SnSi5Ge6 [#8] by SevenNet-l3i5 (machine-learned potential) => lowest zone-center optical phonon frequency (negative if imaginary) 59.55 cm-1
AgAlSSe [R3m] by revPBE+D3(BJ) => lowest zone-center optical phonon frequency (negative if imaginary) 26.87 cm-1
Ge2BC2 [#139] by SevenNet-l3i5 (machine-learned potential) => lowest zone-center optical phonon frequency (negative if imaginary) -387.9 cm-1
low cristobalite (SiO2) by GGA-PBE => lowest zone-center optical phonon frequency (negative if imaginary) 38.76 cm-1, mean electronic dielectric constant ε_∞ 2.220; vs measured: electronic permittivity 2.202 (along c)